A neutral silicon vacancy (VSi) in stishovite (silicon(IV) oxide) (space group P4_2/mnm) (24-atom supercell) was studied in PBE (remark: doubtful: the moment doesn't fit the electron count, so bands are partly filled on this k-mesh), where its calculated width of the largest electronic gap close to E_F equals 5.362 eV and its calculated occupied-unoccupied gap equals 0.000 eV. In the lab, undoped SiO2 (P42/mnm) shows an optical gap of 8.75 eV (single crystal, 290 K, optical absorption threshold).
Within PBE+D3(BJ), a 2D sheet of tin niobium sulfide (SnNb2S6) (space group C2/m) (number of layers: 2) is found to have a calculated energy gap of 0.0 eV.